Simulation summary

* CsBa₃Pb₂F₁₁ in Cm: DFT-r2SCAN mean atomic volume 21 Å³/atom
* BaSnPoO₆ in P312: DFT-HSE06 theoretical electronic band gap 3.1 eV
* ThPb in Fm3̄m: DFT-r2SCAN theoretical electronic band gap 0.0 eV
* Zr₂AsTe₂ in R3̄m, (0001) surface plane: r²SCAN+rVV10 surface energy γ 0.2 J/m^2
* cubic double perovskite lead scandium niobate: DFT-r2SCAN theoretical electronic band gap 3.1 eV [expt.: Pb2ScNbO6 (alloy, Pm-3m): band gap = 3.2 eV (optical absorption edge)]
* TiSi2-type titanium digermanide: DFT-r2SCAN mean atomic volume 16 Å³/atom [expt.: volume = 15.97 Å³/atom (diffraction)]
* calcite-type gallium borate in R3̄c: r²SCAN+rVV10 E_f -2.4 eV per atom
* NbO(AsO₄) in C2: DFT-HSE06 theoretical direct band gap 5.18 eV
* Tl2CaO4 in Cmcm: DFT-r2SCAN total magnetic moment per atom 0.0 μB per atom
* Na₃DyCl₆ in C2: r²SCAN+rVV10 (remark: 4f moments left out) total magnetic moment per atom 0.0 μB per atom
* NaLaVO₄ in P4/nmm: DFT-r2SCAN E_f -3.0 eV per atom
* Gd₃Co₂P₅ in I4/mmm: DFT-r2SCAN E_f -1.2 eV per atom
* GaAs defect with Δn_B = +1, Δn_H = +2 and Δn_Ga = −1 (q = −2, config. 549946): our DFT code (PBEsol) E − E_start 0.00 eV
* Na₃POS₃ (sodium trithiophosphate) in R3m, compare: structure: RPBE against the same structure RPBE energy relative to the lower-energy structure reported for its trial 36 meV per atom
* CuGaSe₂:Be ([Be] = 10^16.5 cm⁻³, growth temperature 350 °C, anion share 1, Cu share 0.5): VASP (PBEsol) EA − EV 0.0408 eV, log10 of the compensating charge density in e/cm³ 18.52, chemical-potential supersaturation -0.424 eV
* ScGeO₂N in P6₃/mmc, (101̄0) surface plane: HSE06, with the vacuum from r²SCAN HSE06 depth of the valence band maximum below the vacuum level 6.45 eV, E_vac − EC (HSE06) 3.15 eV